Calculated properties

Cd4SSeTe2 (space group R3m), Al substituting for Cd (next to 3 Se and 1 Te), 1 in 16 | DFT-PBEsol | substitutional energy: 0.36 eV
ZrNbMo2S8 (space group P3m1), In substituting for Mo (site 2 of 2), 1 in 6 | MACE-MPA-0 (machine-learned potential) (remark: doubtful: it includes the strain energy of another functional's geometry) | substitutional energy: 3.34 eV
orthorhombic MgGeN2 (space group Pna21) | HSE03 | calculated lowest direct bandgap: 3.879 eV [measured: MgGeN2 (Pna21): band gap = 4.28 eV (film, optical transmittance)]
Ba4 Ge1 O12 Si3 (space group P1, #1) | rigid-ion Morse (force field) | V/N: 16.8 Å³/atom
tantalum niobium silicide (Ta2NbSi6) (space group C222, #21) | DFT-PBE | lowest q = 0 optical phonon frequency ν_opt (minus sign if imaginary): 114.0 cm-1
In4GaSc3N8 (space group P3m1), neutral In-on-Sc antisite (site 2 of 3), 48-atom cell | HSEsol | calculated largest energy gap near the Fermi level: 1.749 eV | calculated E_LUMO − E_HOMO: 1.749 eV
Fe2Ni intermetallic (space group Immm, #71), zinc-on-nickel substitution (Zn_Ni), on 1 of 9 sublattice sites | DFT-r2SCAN (remark: doubtful: it includes the strain energy of another functional's geometry) | substitutional energy: 0.45 eV
tantalum nitride (space group P63/mmc, #194), carbon-on-nitrogen substitution (C_N), on 1 of 18 sublattice sites | DFT-PBE | electronic DOS in a window of about ±0.4 eV centered on the Fermi energy: 0.203 states/eV per atom
indium monotelluride, cadmium-on-indium substitution (Cd_In) in a sheet, on 1 of 18 sublattice sites | r²SCAN+D3(BJ) (remark: doubtful) | total magnetization of the cell: 1 μ_B
NaAgO (space group F-43m), (110) surface, 6.0 Å film | PBE+D3(BJ) | calculated VBM–CBM gap: 0.46 eV
hcp rhodium (space group P63/mmc, #194) | AM05 | calculated VBM–CBM gap: 0.00 eV [measured: Rh (Fm-3m): band gap = 0 eV (a metal, no gap)]
Ag2CuSn intermetallic (space group P21/m, #11) | PET-MAD-S 1.6 (machine-learned potential) | lowest q = 0 optical phonon frequency ν_opt (minus sign if imaginary): 62.04 cm-1
Sn5PbC2Ge4 (space group C2) | PET-OMAD-S (machine-learned potential) | Hill-averaged shear modulus G_H: 25.71 GPa | E_VRH: 67.83 GPa | highest zone-center phonon frequency of the computed cell: 479.1 cm-1 | Sn3CGe2–Pb3CGe2 mixing energy (I-4m2 endmembers as reference): 6.754 meV per atom
lutetium gallium oxide (Lu3GaO6) (space group R-3, #148), cadmium-on-gallium substitution (Cd_Ga) (site 2 of 2), on 1 of 4 sublattice sites | MACE-MPA-0 (machine-learned potential) | substitutional energy: 3.48 eV
titanium tin sulfide (TiSn2S6) (space group C2/m, #12), 2D sheet, 2-layer-thick film | PBE+D3(BJ) | electron effective mass: 0.69 m₀
In2Te3 (space group Immm) | DFT-PBE | electronic DOS in a window of about ±0.4 eV centered on the Fermi energy: 0.520 states/eV per atom